Simulation summary

According to hybrid DFT (HSE06), HfMn2Cu3 (P4/mmm) (remark: doubtful) has a volume of 15 Å³ per atom. At the DFT (PBEsol) level, Ru5Rh (C2/m, no. 12) shows a volume of 13 Å³ per atom. At the hybrid DFT (HSE06) level, CsRb3P2Br10 (Pmm2) (at 0.5 GPa) shows a volume of 36 Å³ per atom. At the DFT (PBEsol) level, CsLaSn2O6 (P4/mmm, no. 123) shows a volume of 14 Å³ per atom. Experiment gives Ca3SiO (Pnma) at ambient pressure a volume of 20.98 Å³/atom (diffraction). According to DFT (PBEsol), Ca3SiO (Pnma, no. 62) (pressurized to 1.5 GPa) has a volume of 20 Å³ per atom. At the DFT (PBEsol) level, Nb2Ru3Mo4 (P-3m1, no. 164) shows a volume of 15 Å³ per atom. At the rev-vdW-DF2 level, ordered SnS1.2Te0.8 (P3m1, no. 156) shows a volume of 26 Å³ per atom. At the MACE-MPA-0 (machine-learned potential) level, CaCoS2O8 (C2/m, no. 12) (+1% uniaxial strain parallel to [100]) shows a volume of 13 Å³ per atom.